Simulation summary

Within HSE06 hybrid DFT, ordered Mg0.5Cd0.5S [Pm] is found to have a theoretical band gap Eg of 2.70 eV. Hf2Nb2CN2 [Imm2] was studied in PET-OMat-S (machine-learned potential) (remark: without LO-TO splitting), where its top zone-centre optical mode equals 598 cm-1. Within r2SCAN meta-GGA, frankdicksonite (barium fluoride) (-1.6% biaxial strain parallel to (110)) is found to have a cell volume per atom of 19.4 Å^3/atom. When unstrained BaF2 (Fm-3m) is measured, the volume is 19.86 Å³/atom (diffraction). Within SevenNet-0 (machine-learned potential), AgCu3Al2 [Cmmm] (remark: without LO-TO splitting) is found to have a top zone-centre optical mode of 312 cm-1. Within PBEsol+SOC, ScMn2Si2 [I4/mmm] (same cell size and shape as DyMn2Si2) is found to have a theoretical band gap Eg of 0.00 eV. ScTaAu8 [P4/m] was studied in DFT (PBEsol), where its cell volume per atom equals 17.0 Å^3/atom. C49-titanium disilicide (+2% biaxial strain parallel to (100)) was studied in DFT (PBEsol), where its lowest Γ-point phonon frequency excluding acoustic modes (imaginary reported as negative) equals 193.3 cm-1. Within DFT-LDA, CdGa2PbAs4 [I-42m] is found to have a theoretical band gap Eg of 0.00 eV. Ti4C2GeCd [P-6m2] was studied in r2SCAN meta-GGA, where its phonon-limited basal-plane resistivity at 300 K equals 14.62 μΩ·cm, its c-axis resistivity due to electron-phonon scattering at 300 K equals 66.23 μΩ·cm, its electron-phonon mass enhancement parameter λ equals 0.235 and its mean free path le of conduction electrons at 300 K equals 9.077 nm. Within HSE06 hybrid DFT, NiPtF6 [R-3] is found to have a theoretical band gap Eg of 4.44 eV. RbKNaAs [F-43m] was studied in SCAN+rVV10, where its theoretical band gap Eg equals 1.20 eV. Ta2Pd [I4/mmm] was studied in PBEsol+DMFT, where its max. long-lived d moment (PM state) equals 0.015 μB, its maximum equal-time d-shell moment equals 0.798 μB and its ratio of the quasiparticle effective mass to the band mass equals 1.003. Ru2PtPd [P4/mmm] was studied in r2SCAN meta-GGA, where its N(E) within ~0.2 eV of EF equals 1.481 states/eV per atom and its ⟨vF⟩ equals 3.771 10⁵ m/s. Within PET-MAD-S 1.6 (machine-learned potential), Ga3AlP2As2 [P3m1] is found to have a cell volume per atom of 21.6 Å^3/atom. CaLaIn4 [Imm2] was studied in PET-MAD-S 1.6 (machine-learned potential) (remark: without LO-TO splitting), where its top zone-centre optical mode equals 164 cm-1. Within TASK, MgY2HfO6 [R-3] is found to have an average electron effective mass of 1.84 m_e.